First-principles data

| Compound | Space group | Case | experimental value | Theory | Remark | Result |
|---|---|---|---|---|---|---|
| Ta₆CN₅ | P3̄1m | - | - | PET-MAD-S 1.6 (machine-learned potential) | without LO-TO splitting | highest zone-center phonon 694 cm-1 |
| Na₂Li₂CaP₂ | R3̄m | -1.6% uniaxial strain parallel to [11̄00] | - | GGA-PBEsol | - | energy relative to the unstrained cell 1.279 meV/atom; uniaxial stress, positive in tension -1.359 GPa |
| Ti₃NbAl₄ | Pm | - | - | GGA-PBEsol | - | volume 16.0 Å³/atom |
| SnGeSSe3 | Pm | - | - | GGA-PBEsol | doubtful: it includes the strain energy of another functional's geometry | energy of mixing from Sn2SSe3 and Ge2SSe3 in the Pmn21 structure 17.95 meV/atom |
| KRb₃Tl₂I₆ | C2 | - | - | LDA | doubtful | hole mass (harmonic mean over directions) 0.818 m_e |
| stannite Cu2HgSiTe4 | I-42m | - | - | r²SCAN | - | volume 28.0 Å³/atom |
| scrutinyite-type SnO₂ | - | ε_biax = +2.4% in the (001) plane | unstrained SnO2 (rutile, P42/mnm): highest zone-centre phonon 779.5 cm⁻¹ (powder, 80 K, Raman spectroscopy) | GGA-PBEsol | without LO-TO splitting | highest zone-center phonon 680 cm-1 |
| FeF₄ | Cmmm | - | - | LDA | not the ground state | magnetic moment 0.00 μB/atom |
| Mg₅HgS₂Se₂Te₂ | P1 | - | - | PET-OMAD-S (machine-learned potential) | - | bulk modulus 45 GPa |
| hexagonal InGaO₃ | - | [0001]–[112̄0] shear strain: +2.25% | - | r2SCAN+D4 | - | energy relative to the unstrained cell 1.858 meV/atom; shear stress 2.316 GPa |
| AgSnSb | F4̄3m | +1.5% uniaxial strain parallel to [001] | - | HISS+SOC | - | volume 26.3 Å³/atom |
| CuPt-ordered GaAlAs₂ | - | ε_biax = -0.75% in the (0001) plane | - | GW (G₀W₀@HSE06) | - | theoretical smallest direct gap 2.245 eV |
| NbRuIrCo | Pmmm | - | - | HSE | - | formation energy -0.25 eV/atom |
| RbBeP | P-6m2 | on the lattice of RbBeAs | - | HSE | without LO-TO splitting | highest zone-center phonon 506 cm-1 |
| TiCu₂Ga | Fm3̄m | - | - | HSE | - | formation energy -0.25 eV/atom |
| Ba₄SSe₃ | Cmmm | - | - | GGA-PBEsol | - | formation energy -2.09 eV/atom |
| Mg₂Nb₂O₇ | C2/m | - | - | HSE | - | lattice constant a 6.561 Å; lattice constant b 8.765 Å; lattice constant c 5.272 Å; density 3.881 g/cm³; mean distance to the nearest neighbour 1.879 Å; β of the conventional cell 102.1 ° |
| TaNbCu₂Si₄ | P4mm | - | - | GGA-PBEsol | - | resistivity at 300 K 28.5 μΩ cm |
| La2NiGa3 | Pmm2 | - | - | GGA-PBEsol | - | density of states within about 0.2 eV of the Fermi level 0.815 states/eV per atom; shear modulus (Hill average) 31.66 GPa; Young's modulus (Hill average) 83.17 GPa; Drude plasma energy (mean over directions) 3.257 eV; resistivity times mean free path, ρλ (mean over directions) 16.17 10⁻¹⁶ Ω m²; Poisson's ratio (Hill average) 0.313 |
| ZrCuIn | F-43m | - | - | HSEsol | - | Poisson's ratio (Hill average) 0.263; longitudinal speed of sound in a polycrystal 5.113 km/s; transverse speed of sound in a polycrystal 2.899 km/s; elastic Debye temperature 357.6 K |
| V₂SnPtS₈ | P3m1 | - | - | r2SCAN+rVV10 | - | largest spin moment on one atom 1.268 μB |
| GaSe | C2/m | - | GaSe (P63/mmc): volume 24.24 Å³/atom (diffraction) | HSE06+D3(BJ) | - | volume 23.6 Å³/atom |
| Sr₃Al₂As₃P | C2 | -2.4% uniaxial strain parallel to [100] | - | HSE | - | longest distance from As to its first shell of neighbours 2.524 Å; mean transverse strain 0.701 % |
| ZnTi₅ | P6̄m2 | cell parameters taken from MgTi₅ | - | r²SCAN | - | resistivity times mean free path, ρλ (along c) 66.75 10⁻¹⁶ Ω m² |
| MgAg₂ZrSe₄ | I4̄2m | - | - | MACE-MPA-0 (machine-learned potential) | - | shear modulus (Hill average) 8.14 GPa; Young's modulus (Hill average) 22.77 GPa; elastic constant C11 44.90 GPa; elastic constant C12 35.17 GPa; elastic constant C13 32.55 GPa; elastic constant C33 45.47 GPa |
| Tl₃In₅S₄ | P3m1 | - | - | SCAN+rVV10 | - | volume 27.0 Å³/atom |
| KNO₃ | R3m | ε_biax = -0.5% in the (101̄0) plane | - | CHGNet 0.3.0 (machine-learned potential) | - | energy relative to the unstrained cell 0.059 meV/atom; mean in-plane stress, positive in tension -0.123 GPa |
| BeGaAlTe₄ | I4̄ | ε_biax = -0.8% in the (001) plane | - | PET-MAD-S 1.6+D3(BJ) (machine-learned potential) | - | lowest optical phonon at the zone centre (negative if imaginary) 74.26 cm⁻¹ |
| Zr₃Si₄C₇ | R3m | - | - | HSE12s+SOC | - | electron effective mass 0.57 m_e |
| AcZn2VN4 | I-42m | - | - | r²SCAN | - | hole mass (harmonic mean over directions) 0.696 m_e |
| CaLaInSn | F4̄3m | - | - | LDA | - | density of states within about 0.2 eV of the Fermi level 0.655 states/eV per atom; mean Fermi velocity 5.914 10⁵ m/s |
| YScInN₃ | P2/m | - | - | LDA | - | theoretical band gap 0.98 eV |